pseudocubic Si3P4 (P-43m) / PBEsol (remark: without LO-TO splitting) / top optical phonon 506 cm-1; vs experimental value: Si3P4 (P-43m): highest zone-centre phonon = 494 cm⁻¹ (nanostructure, infrared absorption)
Heusler Co2MnGa, +3% uniaxial strain along [111] / PBEsol / lowest optical phonon at the zone centre (negative if imaginary) 211.5 cm⁻¹